Formula & Space group & Case & experiment & Theory & Result \\
\hline
Co₂Pd₂Pt & P4₁2₁2 & - & - & r2SCAN & calculated density 12.84 g/cm3; decomposition energy (negative if stable) 47 meV per atom; cohesive energy (E_coh) 4.70 eV atom⁻¹; electronic density of states at the Fermi level N(EF) 0.89 per eV per atom \\
Hg₃Cd₂O₄ & C2/m & - & - & r2SCAN & enthalpy of formation -0.75 eV atom⁻¹ \\
YAgMnBr₆ & Pnn2 & - & - & r²SCAN+U+rVV10 & net magnetic moment μ 0.00 μ_B/atom \\
half-Heusler LiInSn & - & - & - & PBEsol & calculated density 5.35 g/cm3; electronic density of states at the Fermi level N(EF) 0.05 per eV per atom \\
Sr₂CuAuAs₂ & Pmma & - & - & HSE06 & calculated minimum vertical gap between the valence and conduction bands 0.18 eV \\
ZnVO₃ & Pnma & - & - & r2SCAN & net magnetic moment μ 0.20 μ_B/atom \\
CsRhSb & P4/nmm & - & - & PBE & calculated density 5.12 g/cm3; decomposition energy (negative if stable) 10 meV per atom; cohesive energy (E_coh) 3.45 eV atom⁻¹; electronic density of states at the Fermi level N(EF) 0.69 per eV per atom \\
Na₂MnTeO₆ & P3̄1c & - & - & r²SCAN+U & calculated density 4.53 g/cm3; decomposition energy (negative if stable) -67 meV per atom \\
NiRhO₃ & R3̄ & transition: Curie & - & PBE linear response & linear-response Curie–Weiss temperature ΘCW 307 K; magnon bandwidth from linear-response theory 284 meV; Dsw (linear response) 601 meV Å² \\
BaGdCuTe₂Se & Cmcm & - & - & r2SCAN & calculated density 6.47 g/cm3; decomposition energy (negative if stable) 1 meV per atom; cohesive energy (E_coh) 4.42 eV atom⁻¹ \\
ordered Mg₀.₅Zn₀.₅S & P4̄m2 & - & - & HSE06 & enthalpy of formation -1.26 eV atom⁻¹ \\
CsAlTiO4 & R3m & - & - & r2SCAN & calculated density 3.25 g/cm3; decomposition energy (negative if stable) 61 meV per atom; cohesive energy (E_coh) 5.92 eV atom⁻¹ \\
SrLu2O4 & Cmcm & - & - & DD-r²SCANH with spin-orbit coupling & calculated bandgap energy 5.81 eV \\
HfZr₂O₅Te & Pmmn & - & - & r²SCAN+rVV10 & net magnetic moment μ 0.00 μ_B/atom \\
FeThBr₆ & P1̄ & - & - & r²SCAN+U & highest magnetic moment on any atom 3.65 μB; magnetic polarization J 0.00 T; energy of the lowest non-ferromagnetic order relative to the ferromagnetic state -1 meV per magnetic atom \\
Zr2Cd & I4/mmm & - & - & r2SCAN & shear modulus 33 GPa; elastic modulus 88 GPa \\
Mn₂SiO₄ & Fd3̄m & - & Mn2SiO4 (Pnma): volume 11.61 Å³/atom (diffraction) & r2SCAN & cell volume per atom 10.4 Å3/atom \\
WBO3 & R-3c & - & - & r2SCAN & calculated density 8.03 g/cm3; decomposition energy (negative if stable) 326 meV per atom; cohesive energy (E_coh) 6.43 eV atom⁻¹ \\
K₂HgCoO₄ & C2 & - & - & r²SCAN+U & cell volume per atom 16.7 Å3/atom \\
Pb₂ZnWO₆ & C2 & - & - & HSE06 & calculated bandgap energy 3.78 eV \\
RbPbBr₃ & Pnma & - & - & DD-RSH-CAM with spin-orbit coupling & calculated bandgap energy 4.16 eV \\
FeClF & P4₂/mmc & - & - & r²SCAN+U & calculated density 3.58 g/cm3 \\
LiFeO₂ & C2/c & - & LiFeO2 (alloy, Fm-3m): formation enthalpy -750.7 kJ/mol (solution calorimetry) & r²SCAN+U & enthalpy of formation -1.92 eV atom⁻¹ \\
chalcopyrite CuBS₂ & - & - & - & r2SCAN & r2SCAN electronic dielectric constant 7.77 \\
FeTiTe₂ & P3̄m1 & - & - & r2SCAN & net magnetic moment μ 0.00 μ_B/atom \\
CaLu2HfO6 & Pmn21 & - & - & r2SCAN & net magnetic moment μ 0.00 μ_B/atom \\
SrIn2Ta2O7 & I4/mmm & - & - & HSE06 & calculated minimum vertical gap between the valence and conduction bands 2.86 eV \\
VTcCl₆ & R3 & - & - & r²SCAN+U & cell volume per atom 24.4 Å3/atom \\
Mo₃Se₄ & R3̄ & - & - & PBEsol & net magnetic moment μ 0.00 μ_B/atom \\
BaYCuSe₃ & Cmcm & - & - & r2SCAN & net magnetic moment μ 0.00 μ_B/atom \\
Ba2ClF3 & P4/nmm & - & - & HSE06 & calculated bandgap energy 7.14 eV \\
CsAgBr2 & P4/nmm & - & - & r²SCAN+rVV10 & net magnetic moment μ 0.00 μ_B/atom \\